Simulation summary

Calculations on Zn4Se3S (P-43m) with SevenNet-l3i5 (machine-learned potential) yield an atomic volume of 22.8 A^3/atom. Calculations on ZrSiC2 (P63mc) with PET-OMat-S (machine-learned potential) yield an atomic volume of 13.6 A^3/atom. With SevenNet-l3i5+D3(BJ) (machine-learned potential), we obtain for Zn2PBr (P3m1) an atomic volume of 23.4 A^3/atom. Calculations on GeSiCSn (P3m1) with DFT (PBE) yield an atomic volume of 19.0 A^3/atom. Calculations on EuGe2-type SrGe2 with PET-OMat-S (machine-learned potential) yield an atomic volume of 26.0 A^3/atom. Experimentally, it has a volume of 25.11 Å³/atom (diffraction). Calculations on ZrOS (P213) with SevenNet-0+D3(BJ) (machine-learned potential) yield an atomic volume of 15.6 A^3/atom. As measured, it has a volume of 15.40 Å³/atom (diffraction). With SevenNet-l3i5 (machine-learned potential), we obtain for Ir2PtNiSi4 (Pm) an atomic volume of 14.2 A^3/atom. With MACE-MPA-0+D3(BJ) (machine-learned potential), we obtain for Na2PbO2 (P212121) an atomic volume of 16.4 A^3/atom. With DFT-LDA, we obtain for KNa3Ga6 (I4mm) an atomic volume of 22.9 A^3/atom. Calculations on YScTa2O8 (P2) with DFT (PBEsol) yield an atomic volume of 12.1 A^3/atom. Calculations on Zr4C3N (Pm-3m) with MACE-MPA-0 (machine-learned potential) yield an atomic volume of 12.9 A^3/atom. With DFT (PBE), we obtain for HfTiO4 (I-4m2) an atomic volume of 12.9 A^3/atom.